First-principles data

According to DFT (PBEsol), ordered In₀.₇₅Ga₀.₂₅N (space group Pm) (uniaxial [010] strain of -0.8%) has a volume of 14 Å³ per atom. According to SevenNet-l3i5 (machine-learned potential), AlGa₂N₄Sc (space group P4̄2m) has a volume of 12 Å³ per atom. According to MACE-MPA-0 (machine-learned potential), L12 lanthanum tristannide has a volume of 28 Å³ per atom. As measured, LaSn3 (Pm-3m) has a volume of 27.17 Å³/atom (diffraction). According to EAM (force field), AlCoPt₂ (space group P3m1) (under 10 GPa) has a volume of 14 Å³ per atom. At the DFT (PBEsol) level, Cd2C (space group Fm-3m) shows a volume of 16 Å³ per atom. According to PET-OMat-S (machine-learned potential), ordered Ge₂.₅Si₀.₅N₄ (space group F4̄3m) (uniaxial [111] strain of +1.5%) has a volume of 10 Å³ per atom. At the DFT (PBEsol) level, ordered Si₀.₅Ge₀.₅ (space group Cm) (under 1.5 GPa) shows a volume of 21 Å³ per atom. According to SevenNet-l3i5 (machine-learned potential), tetragonal caesium superoxide (space group I4/mmm) ((001)-plane biaxial strain: -2%) has a volume of 24 Å³ per atom. When unstrained CsO2 (I4/mmm) is measured, the volume is 24.55 Å³/atom (diffraction). At the GFN1-xTB (tight binding) level, fcc wolfram shows a volume of 17 Å³ per atom. Experiment gives W (Im-3m) a volume of 15.85 Å³/atom (298 K, diffraction). According to DFT (PBE), Al₁₃CdCo₂ (space group Amm2) has a volume of 17 Å³ per atom. According to EAM (force field), Au5Ag2 (space group R-3m) (+1.5% biaxial strain in the (0001) plane) has a volume of 17 Å³ per atom. At the SevenNet-l3i5 (machine-learned potential) level, AlInN₃Sc (space group C2/m) shows a volume of 11 Å³ per atom. At the DFT (PBEsol) level, ordered Ge₀.₂₅Si₀.₇₅ (space group P3m1) (under 2 GPa) shows a volume of 20 Å³ per atom. At the r2SCAN meta-GGA level, NiCu4 (space group R-3m) shows a volume of 11 Å³ per atom. At the DFT-LDA level, ordered Ge₀.₂Si₀.₈C (space group I4̄m2) ((001)-plane biaxial strain: +0.8%) shows a volume of 11 Å³ per atom. At the PET-OMat-S (machine-learned potential) level, TaVCrC (space group P-3m1) shows a volume of 13 Å³ per atom.